UCs₂O₄ in I4/mmm, (100) surface plane, 4.4 Å film by r²SCAN => ionization potential 3.82 eV
Pt₉YCa₂ in C2/m by HSE06 => density of states within about 0.4 eV of the Fermi level 0.488 states/eV per atom
Ge₅SSe₃Te in R3m, (112̄0) surface plane, 5.9 Å film by HISS => theoretical band gap 1.37 eV
Cs₄La₄Se₃STe₄ in R3m by PBEsol => volume 37.7 Å³/atom
PoSbI in C2/m, Te substituting for I, 1 in 12 by BEEF-vdW (remark: doubtful: it includes the strain energy of another functional's geometry) => substitution energy 1.31 eV
Ga₅InMg₆ in C2/m, neutral Mg vacancy (V_Mg) (next to 6 Ga, 2 In and 4 Mg), 24-atom cell, from the pure elements by PET-OMat-S (machine-learned potential) => formation energy 0.45 eV
AgPS in Pnma, (100) surface plane, 17.7 Å film by optB88-vdW (remark: doubtful: the gap is so narrow that the bands may be crossed or inverted) => theoretical smallest direct gap 0.257 eV
Pt₃NiCo₂Si₆ in Pm by r²SCAN => formation energy -0.47 eV/atom
Ag₂Rb₂SeTe in P6̄m2, Pb dopant on an Ag site (Pb_Ag) (next to 3 Te), 1 in 8 by PBEsol => theoretical widest gap near the Fermi level 0.417 eV, theoretical gap between filled and empty levels 0.000 eV
CrInO₃ in R3̄ by r²SCAN => electron effective mass 0.35 m_e
TaCs₃O₄ in I4̄2m by TM => electron effective mass 0.50 m_e
MoSc₂MgO₆ in R3, Sb dopant on a Mg site (Sb_Mg), 1 in 4 by PBEsol => theoretical widest gap near the Fermi level 0.296 eV, theoretical gap between filled and empty levels 0.000 eV
MoNbSe₄ in R3m, neutral Nb self-interstitial (Nbᵢ), 24-atom cell by r2SCAN+D3(BJ) (remark: doubtful: the average over energy may be far from the value at the Fermi level itself, and can even change the other way) => density of states within about 0.4 eV of the Fermi level 0.406 states/eV per atom
Re₆VTa₄Si in Amm2 by N12 => volume 15.1 Å³/atom
Ta2Al3, (100) film, about 9 Å thick, with Ge for the outermost Al by PBEsol => work function 4.19 eV
MnY₂Se₄ in I4₁/amd, In dopant on a Mn site (In_Mn), 1 in 4 by PBEsol (remark: doubtful: the moment doesn't fit the electron count, so bands are partly filled on this k-mesh) => net spin moment of the cell 14.89 μB, largest spin moment on one atom 4.273 μB
V₄C₂PS in P6̄m2 by PBEsol => bulk modulus 233 GPa
FeCo3 in Pm-3m by MEAM (force field) => volume 11.3 Å³/atom
Ni₂W₃N in P4₁32, neutral W vacancy (V_W), 24-atom cell by LDA => density of states within about 0.4 eV of the Fermi level 0.705 states/eV per atom
AlNbCN in P3m1 by PBEsol => density of states within about 0.2 eV of the Fermi level 0.655 states/eV per atom, mean Fermi velocity 2.272 10⁵ m/s
PdRh₂ in P3̄m1, (0001) surface plane, 13.2 Å film by r²SCAN => mean distance to the nearest neighbour 2.687 Å, distance between the film's outermost nuclei 11.00 Å, shortest distance between two atoms 2.652 Å
AuAsO3 in C2/m, (100) surface, 9.7 Å film by r2SCAN+rVV10 (remark: doubtful: the gap is so narrow that the bands may be crossed or inverted) => theoretical smallest direct gap 0.037 eV
TiN in Pm3̄m by MACE-MPA-0 (machine-learned potential) => volume 11.7 Å³/atom [measured: TiN (Fm-3m): volume = 9.49 Å³/atom (diffraction)]
GeS₂ in P4₂/nmc, Se dopant on a S site (Se_S), 1 in 16 by r2SCAN+rVV10 => substitution energy 0.32 eV
NiRhY₃ in P2₁/m, (010) surface plane, 7.9 Å film by r2SCAN+rVV10 => work function 3.10 eV
delta′-Ti₂N, Au dopant on a Ti site (Au_Ti), 1 in 20 by r²SCAN => density of states within about 0.4 eV of the Fermi level 0.515 states/eV per atom
PtHfGe in Pnma, (001) surface plane, 7.6 Å film by mBEEF => work function 3.76 eV
GaNi₄Sc₂Ge₃ in P4̄m2, Cd dopant on a Ga site (Cd_Ga), 1 in 4 by r2SCAN+rVV10 => density of states within about 0.4 eV of the Fermi level 0.599 states/eV per atom
cubic InSc₃ by PBEsol => density of states within about 0.4 eV of the Fermi level 1.428 states/eV per atom
AlCdAsSe in R3m by PBEsol => formation energy -0.49 eV/atom
Cu₂BeBr₄ in I4̄2m, (100) surface plane, 11.2 Å film by HSE06 => theoretical band gap 3.92 eV
FeCo2Pt in P4mm by r²SCAN (remark: doubtful: it includes the strain energy of another functional's geometry) => formation energy -0.10 eV/atom